AM05 run on Y2GeSiO7 in Cm, no. 8, neutral antisite Si on the Ge sublattice (Si_Ge), 55-atom supercell finished: theoretical maximum gap around the Fermi energy = 4.613 eV, theoretical energy separation between the highest filled and lowest empty states = 4.613 eV
HSE06@PBE run on Pb2SSe in R-3m finished: theoretical maximum gap around the Fermi energy = 0.777 eV, theoretical energy separation between the highest filled and lowest empty states = 0.777 eV [expt.: PbS0.5Se0.5 (alloy, Fm-3m): band gap = 0.33 eV (300 K)]
LDA+U run on TiGeO4 in Pmn2_1, no. 31, (100) slab, film thickness 7.3 Å finished: IP = 6.12 eV
revPBE run on TaMo3N4 in P-6m2 finished: electronic density of states near the Fermi level (within about 0.4 eV) = 0.353 states/eV per atom
DFT-PBE run on ZrSi2N4 in I-42d, no. 122 finished: average electronic part of the relative permittivity = 6.818, static refractive index n(0) averaged over directions = 2.611, birefringence (n_e − n_o) = -0.144
DFT-PBE run on Ga2Al2N3As in Cm, (010) surface, 6.8 Å film finished: IP = 5.15 eV
rev-vdW-DF2 run on HfZr2N3 in I4/mmm, (001) surface, 13.7 Å film finished: E_surf = 1.93 J m-2
DFT-PBE run on Si4GeSn3 in Cm, Sb substituting for Ge, 1 in 4 finished: lattice constant a = 8.434 Å, cell length b = 8.497 Å, unit cell dimension c = 5.965 Å, mean distance between the dopant and its 4 nearest neighbours = 2.724 Å, atomic volume change ΔΩ/Ω_0 = 1.718 %
DFT (r2SCAN) run on Zr2Si2SO7 in Cm finished: harmonic mean of the directional hole effective masses = 1.577 m0
hybrid DFT (HSE06) run on Rb2PtS2 in Immm, no. 71, (100) slab, film thickness 7.4 Å finished: E_vac − E_F = 3.33 eV
hybrid DFT (HSE06) run on HfZr2TiO8 in Pm, no. 6, Bi on the Ti site (Bi_Ti), 1 out of 4 finished: theoretical maximum gap around the Fermi energy = 2.407 eV, theoretical energy separation between the highest filled and lowest empty states = 0.677 eV, maximum atom-resolved spin moment = 0.223 μ_B
DFT-PBE run on hcp Ru in P6_3/mmc, no. 194 finished: lattice constant a = 2.722 Å, unit cell dimension c = 4.287 Å, mass density = 12.20 g cm⁻³, average nearest-neighbor distance = 2.658 Å, minimum nearest-neighbour distance = 2.658 Å [expt.: a = 2.71 Å (hcp), density = 12.3 g/cm³ (hexagonal, 298 K)]
DFT-PBEsol run on GaAl in R-3m, (10-10) surface, 5.0 Å film (remark: doubtful) finished: electronic density of states near the Fermi level (within about 0.2 eV) = 0.396 states/eV per atom
PBE+D3(BJ) run on GeO2 in I4_1/amd, no. 141, (001) slab, film thickness 9.1 Å finished: E_vac − E_F = 6.61 eV [expt.: GeO2 (rutile, P42/mnm): work function = 5.5 eV]
DFT-PBEsol run on Ti4GeSi7 in C2, no. 5 finished: electronic density of states near the Fermi level (within about 0.4 eV) = 0.368 states/eV per atom
DFT-PBE run on CdSb4 in P21/c, (010) surface, 12.1 Å film finished: electron affinity (EA) = 4.33 eV
PET-OMat-S (machine-learned potential) run on AuCuSn2 in P3m1, no. 156 finished: formation energy = -0.13 eV/atom
PET-MAD-S 1.6 (machine-learned potential) run on MoSiC2 in P3m1, (11-20) surface, 4.7 Å film finished: E_surf = 1.97 J m-2
DFT-PBEsol run on MnVAlB2 in C2/m finished: volume per atom = 9.4 Å³/atom
r²SCAN+rVV10 run on WMo3S4Te4 in Pm, no. 6, neutral Mo monovacancy (V_Mo) (site 3 of 3), 24-atom supercell finished: theoretical energy separation between the highest filled and lowest empty states = 0.000 eV
PET-OMat-S (machine-learned potential) run on ScAlN2 in Pna2_1, no. 33, (010) slab, film thickness 6.8 Å finished: E_surf = 1.66 J m-2
DFT-PBEsol run on SnPb2Si3Ge6 in Cm, no. 8 finished: mass density = 5.715 g cm⁻³, average nearest-neighbor distance = 2.494 Å, lattice constant a = 13.77 Å, cell length b = 4.146 Å, unit cell dimension c = 11.85 Å, conventional unit-cell parameter β = 115.2 °
DFT-PBEsol run on Sn2GeSiO8 in Cmmm, no. 65, neutral Sn monovacancy (V_Sn), 24 atoms per supercell, pure elements as reference (remark: doubtful) finished: ΔE_f = 10.26 eV
DFT-PBE run on MgHg2 in C2/m, (001) surface, 6.8 Å film finished: E_vac − E_F = 2.80 eV